cubic Ge7C (P-43m, #215), neutral Ge vacancy (next to 4 Ge), 32-atom cell / DFT (r2SCAN) / density of states within about 0.4 eV of the Fermi level 0.233 states/eV per atom
orthorhombic Mo4N3 (Imm2, #44), O at the N position (site 2 of 2), 6.67% O / DFT (r2SCAN) / lattice constant a 2.851 Å / lattice constant b 7.108 Å / lattice constant c 7.514 Å / mean distance from the doped site to its 6 nearest neighbours 2.239 Å / change in volume per atom 0.290 %
CaIrSn, (100)-oriented slab, about 11 Å thick (on the ordered crystal's own axes), with Sr for the outermost Ca / WC / density of states within about 0.2 eV of the Fermi level 0.582 states/eV per atom
orthorhombic Ba4Cu3AuAs4 (Imm2, #44) / DFT (PBEsol) / volume 25.1 Å³/atom
Sn2Ge5C (Pm), neutral Ge vacancy (site 4 of 5), 32-atom cell / DFT (PBEsol) / density of states within about 0.4 eV of the Fermi level 0.252 states/eV per atom
fluorite-type PtSn2, Cr at the Pt position, 1 in 8 / HISS / density of states within about 0.4 eV of the Fermi level 0.234 states/eV per atom / net spin moment of the cell 3.633 μB / largest spin moment on one atom 3.857 μB
tetragonal Nb3In (P4/mmm, #123), Hg at the In position, 1 in 8 / DFT (PBEsol) / density of states within about 0.4 eV of the Fermi level 0.659 states/eV per atom
monoclinic TaVIr2Ge2 (Pm, #6), neutral Ir on the Ta site (site 2 of 4), 48-atom cell, from the pure elements / DFT (PBEsol) / formation energy 2.53 eV
tetragonal MnPd2Ga (I4/mmm, #139), (100)-oriented surface, 7.9 Å film / DFT (PBEsol) (remark: doubtful) / spin polarisation near the Fermi level -7.07 %
hexagonal ScCo6Ge4Si2 (P6/mmm, #191), (10-11)-oriented surface, 3.7 Å film / vdW-DF3-opt2 / density of states within about 0.2 eV of the Fermi level 0.829 states/eV per atom
Hf2TiS2Se4 (P-3m1), Nb substituting for Hf, 1 in 8 / r2SCAN+D3(BJ) / density of states within about 0.4 eV of the Fermi level 0.328 states/eV per atom
rhombohedral KNbO3, As at the O position, 1 in 21 / DFT (PBEsol) / net spin moment of the cell 1 μB / largest spin moment on one atom 0.409 μB
monoclinic ScTaS4 (P2/m, #10) / r2SCAN+D3(BJ) / calculated smallest direct gap 0.417 eV
cubic WGa4 (Im-3m, #229), neutral W on the Ga site, 25-atom cell / DFT (r2SCAN) (remark: doubtful) / net spin moment of the cell 2.97 μB / largest spin moment on one atom 1.749 μB
rhombohedral Ta3Nb4Co6 (R-3m, #166) / PET-OMat-S (machine-learned potential) / volume 14.4 Å³/atom
orthorhombic Cs2Sb (Pnma, #62), (100)-oriented surface, 16.0 Å film / N12 / ionization potential 1.17 eV
tetragonal Sr2ZnO2I2 (I4/mmm, #139) / r2SCAN+D3(BJ) / formation energy -2.30 eV/atom
CePtIn (P-62m) / DFT (PBEsol) / density of states within about 0.2 eV of the Fermi level 2.311 states/eV per atom
Fe2PtPdNi8 (P4/mmm), neutral Ni-on-Pt antisite, 48-atom cell, from the pure elements / BEEF-vdW (remark: doubtful: it includes the strain energy of another functional's geometry) / formation energy -0.24 eV
hexagonal Sc2SbSe (P-6m2, #187), (11-20)-oriented surface, 5.9 Å film / hybrid DFT (HSE06) (remark: doubtful: it includes the strain energy of another functional's geometry) / surface energy 1.02 J/m2
angelellite (Fe4As2O11) (P-1, #2) / DFT (r2SCAN) (remark: not the ground state) / volume 11.3 Å³/atom [observed: volume 11.08 Å³/atom (diffraction)]
orthorhombic ScNiGa (Imma, #74) / DFT (r2SCAN) / volume 15.0 Å³/atom
monoclinic Rb2BaCd2Se3S (Cm, #8) / DFT (PBEsol) / formation energy -1.13 eV/atom
hexagonal LaHBr2 (P63/mmc, #194), 2D slab, 1 layer / r2SCAN+rVV10 / electron affinity 3.08 eV
hexagonal NbPdSi (P-62m, #189), (10-10)-oriented surface, 9.2 Å film / DFT (r2SCAN) / surface energy 2.10 J/m2
tetragonal Mg2La2ZnCdIn2 (P-4m2, #115) / DFT (r2SCAN) / density 6.017 g/cm³ / mean distance to the nearest neighbour 3.183 Å / mean distance from Zn to its 8 nearest neighbours 3.178 Å / mean distance from Cd to its 8 nearest neighbours 3.230 Å
Hf3Se2Te4 (P3m1), neutral Hf vacancy (site 2 of 3), 36-atom cell / rev-vdW-DF2 / density of states within about 0.4 eV of the Fermi level 0.357 states/eV per atom
tetragonal Fe5Co3Pd2 (P4/mmm, #123), (101)-oriented surface, 8.1 Å film / DFT (r2SCAN) / density of states within about 0.2 eV of the Fermi level 0.471 states/eV per atom / spin polarisation near the Fermi level -44.80 %
rhombohedral Sc4RuRh2Sn (R-3m, #166), neutral Sc on the Ru site, 32-atom cell, from the pure elements / DFT (PBEsol) / formation energy 2.16 eV
Fe3Co2Ni3 (P4mm) / DFT (PBEsol) / calculated band gap 0.00 eV
monoclinic Ni7Al3 (C2/m, #12), (010)-oriented surface, 7.3 Å film / WC (remark: doubtful: it includes the strain energy of another functional's geometry) / surface energy 2.67 J/m2
trigonal Pt5Se9Te (P3m1, #156), neutral Te self-interstitial, 45-atom cell, from the pure elements / optB88-vdW (remark: doubtful: it includes the strain energy of another functional's geometry) / formation energy 3.19 eV